We ran PBE on cubic LaAlO3 (remark: doubtful) and found that its hole effective mass (harmonic mean over directions) is 0.916 mₑ. When YIn2AlO6 (R3) (on the lattice of ScIn2AlO6) is calculated with r2SCAN, the effective mass of electrons is 0.35 mₑ. We ran PBEsol on InAlO3 (Pm-3m, #221) (at 8 GPa) and found that its length of lattice vector a is 3.632 Å, its D_calc is 6.581 g/cm3, its mean nearest-neighbour distance is 1.966 Å, its smallest first-neighbour distance of oxygen is 1.816 Å, its d_max from O to its first coordination shell is 1.816 Å and its relative volume change is -3.688 %. When CdSiSb2 (P3m1, #156) is calculated with PET-MAD-S 1.6 (machine-learned potential), the minimum optical phonon frequency ω_min at the Γ point (imaginary modes negative) is 36.88 1/cm. When InGaAl3P5 (Imm2) (+2.4% biaxial strain in the (010) plane) is calculated with PBE+D4, the effective mass of electrons is 0.37 mₑ. When PbSi2C2Sn (P3m1, #156) (-1.2% uniaxial strain along [0001]) is calculated with rev-vdW-DF2, the length of lattice vector a is 3.162 Å, the c is 22.89 Å, the D_calc is 6.804 g/cm3, the mean nearest-neighbour distance is 2.123 Å, the smallest first-neighbour distance of tin is 2.257 Å and the d_max from Sn to its first coordination shell is 2.332 Å. When alpha-Zr (P63/mmc) (-3% biaxial strain in the (10-10) plane) is calculated with PBE, the volume per atom is 22.6 Å³ per atom. Measurements on unstrained Zr (P63/mmc) find a volume of 23.28 Å³/atom (diffraction). We ran GFN1-xTB (tight binding) on Ti3SiO8 (P2/m, #10) (-3.6% biaxial strain in the (001) plane, other dimensions held) and found that its hole effective mass (harmonic mean over directions) is 0.962 mₑ, its ΔE vs. the undeformed cell is 32.62 meV/atom and its mean in-plane stress (negative in compression) is -17.04 GPa. We ran LDA on Al2AsSb (R3m, #160) (+3% uniaxial strain along [11-20]) (remark: without LO-TO splitting) and found that its maximum zone-center phonon frequency (no LO-TO splitting) is 361 1/cm. We ran PBE on MgZn3O4 (P3m1, #156) (+1.2% biaxial strain in the (0001) plane) and found that its minimum optical phonon frequency ω_min at the Γ point (imaginary modes negative) is 73.22 1/cm. When Mn6ZnGeC2 (P4/mmm) (+0.5% uniaxial strain along [001]) is calculated with r2SCAN, the calculated band gap Eg is 0.00 eV. When BAl2PAs2 (Imm2, #44) is calculated with PBE (remark: doubtful), the effective mass of electrons is 0.36 mₑ.